Formula, Space group, Case, Functional, Remark, Result, experimental value
ordered Hf0.75Ti0.25P, P2/c, -, DFT-r2SCAN, -, E_f -1.32 eV/atom, -
AgSnBi, I4mm, -, r2SCAN+SOC, -, DOS within ~0.2 eV of EF 0.415 states/eV per atom, -
BaLaNiSbO6, Cm, -, SOGGA11, -, largest atomic spin magnetic moment 1.595 Bohr magnetons, -
InGa4AlN6, P3, -, DFT-PBEsol, -, lowest zone-centre optic mode frequency (negative when imaginary) 127.2 cm-1; strong-absorption onset (α = 10 μm⁻¹) 3.380 eV; reflectivity at 589 nm 20.43 %; index of refraction n for 589 nm light 2.611; k at 589 nm 0.296; index of refraction n for 193 nm light 2.577, -
Co2C, P-31m, -, PET-OMat-S (machine-learned potential), -, cell volume per atom 9.1 Å³ per atom, Co2C (Pnnm): volume 9.38 Å³/atom (diffraction)
LaYSbBi, R3m, -, optB88-vdW, -, DOS within ~0.2 eV of EF 0.151 states/eV per atom; mean Fermi speed 6.303 10⁵ m/s, -
ordered In0.5Al0.25Ga0.25Se, P1, ε_biax = +0.8% in the (010) plane, DFT-r2SCAN, -, directionally averaged hole effective mass (harmonic mean) 0.310 m_0, -
Ta3W3Mo2, Cmm2, -, HSEsol, -, cell volume per atom 16.1 Å³ per atom, -
V5Re6Si, Cmmm, -, DFT-PBEsol, -, DOS within ~0.4 eV of EF 0.498 states/eV per atom, -
SrMoS4, I41/amd, -, M06-SX, -, calculated smallest direct gap 2.136 eV, -
Ca4Se3, R-3m, ε_biax = +1.5% in the (11-20) plane, rMS-RPBEl, -, DOS within ~0.2 eV of EF 0.109 states/eV per atom, -
Pb3Ge5Se2Te6, Cm, "+1% [100] uniaxial strain, lateral dimensions fixed", DFT-r2SCAN, -, mean nearest-neighbor separation 2.808 Å; shortest Ge nearest-neighbour distance 2.555 Å; first-shell Ge bond distance (max.) 3.533 Å, -
HfSnSe4, P-1, P-1 order with 67% unlike pairs, rVV10, -, cell volume per atom 27.2 Å³ per atom, -
Sc2InN, R-3m, uniaxial strain ε = +2% along [0001], MN15-L, -, DOS within ~0.2 eV of EF 0.479 states/eV per atom; mean Fermi speed 4.927 10⁵ m/s, -
MoSiC2, P-4m2, at 7.5 GPa, AM05, -, calculated VBM–CBM gap 0.00 eV, -
Ta2CrCo, P4/mmm, -, DFT-r2SCAN, -, density ρ 13.75 g/cm³; mean nearest-neighbor separation 2.645 Å; a-axis lattice constant 3.082 Å; cell length c 6.011 Å; average Co-site bond length (8 nearest neighbors) 2.652 Å, -
B2 lead sulfide, -, -, PBEsol+D3, -, cell volume per atom 22.4 Å³ per atom, PbS (Fm-3m): volume 26.15 Å³/atom (diffraction)
MnTe, I-4m2, -, DFT-HSE06, -, calculated VBM–CBM gap 2.90 eV, MnTe (P63/mmc): band gap 1.3 eV (approximate)
AgInMnTe2, I-4m2, -, DFT-PBEsol, -, calculated VBM–CBM gap 0.32 eV, -
InAl3BN5, Cm, -, MACE-MPA-0 (machine-learned potential), -, E_f -0.91 eV/atom, -
CaPb2Te3, Immm, uniaxial strain ε = +0.5% along [010], TASK, -, calculated smallest direct gap 2.224 eV, -
Ti3TaAl2C2, P3m1, -0.75% biaxial strain in the (10-10) plane, DFT-r2SCAN, -, cell volume per atom 13.8 Å³ per atom, -
Mn2IrNi3Ga2, P-4m2, -, DFT-PBEsol, -, DOS within ~0.2 eV of EF 0.575 states/eV per atom; near-EF spin polarization 14.29 %; largest atomic spin magnetic moment 3.211 Bohr magnetons; orbital magnetic moment of the most magnetic element 0.049 Bohr magnetons; Hill-averaged shear modulus GH 73.00 GPa; Hill-averaged Young's modulus 194.5 GPa, -
Sr5Pd, P4/mmm, -, DFT-PBEsol, -, cell volume per atom 41.5 Å³ per atom, -
cubic potassium niobate, -, at a pressure of 12 GPa, MVS, doubtful, directionally averaged hole effective mass (harmonic mean) 1.386 m_0, -
TaSnTeS2Se, Cm, -, DFT-HSE06, -, DOS within ~0.4 eV of EF 0.264 states/eV per atom, -
hexagonal lithium peroxide, -, ε_biax = -4.5% in the (10-10) plane, PET-MAD-S 1.6 (machine-learned potential), -, strain energy 21.89 meV per atom; mean in-plane stress σ∥ (positive = tensile) -10.81 GPa, -
SrBiF5, Immm, -, HSE06+BSE, -, Eb (lowest direct exciton) 1.535 eV; energy of the lowest optically active exciton 3.780 eV; index of refraction n at a wavelength of 589 nm accounting for electron-hole attraction 1.703, -
SrBi2O6, P-31m, at a pressure of 7.5 GPa, MS-PBEl, -, directionally averaged hole effective mass (harmonic mean) 3.682 m_0, -
Sr2Cu2ZrSe5, C2/m, uniaxial strain ε = +3% along [010], DFT-r2SCAN, -, cell volume per atom 23.8 Å³ per atom, -
ZnHg4Se2Te3, C2/m, -, DFT-r2SCAN, -, cell volume per atom 25.8 Å³ per atom, -
C7H10NO5P, P-1, at a pressure of 2 GPa, PET-OMAD-S+D3(BJ) (machine-learned potential), -, lowest zone-centre optic mode frequency (negative when imaginary) 60.99 cm-1, -